Compound & Space group & Case & Method & Theoretical band gap [eV] & expt. \\
\hline
InGaZnO4 & R3m & at 10 GPa & evGW0@PBEsol & 3.6 & InGaZnO4 (R-3m) at ambient pressure: band gap 3.5 eV (single crystal) \\
Ba$_{2}$NF & R-3m & - & LDA & 0.7 & - \\
Li3TaO4 & C2/m & - & r2SCAN+D3(BJ)-ATM & 3.1 & Li3TaO4 (alloy, Fm-3m): band gap 4.65 eV \\
AlGa3S4F4 & P3m1 & - & PBEsol+D3 & 3.4 & - \\